HSE predicts that Mg2SnPbPAs3 in P1 has a cell volume per atom of 27.7 Å^3/atom.
GGA-PBEsol predicts that TiNi2 in Cmcm (+1% uniaxial strain parallel to [010]) has a cell volume per atom of 12.0 Å^3/atom.
HSE predicts that SrBeSbH in P3m1 has a cell volume per atom of 19.0 Å^3/atom.
MACE-MPA-0 (machine-learned potential) gives LaC2 in Fmmm a cell volume per atom of 17.2 Å^3/atom. In the lab, LaC2 (I4/mmm) shows a volume of 16.95 Å³/atom (diffraction).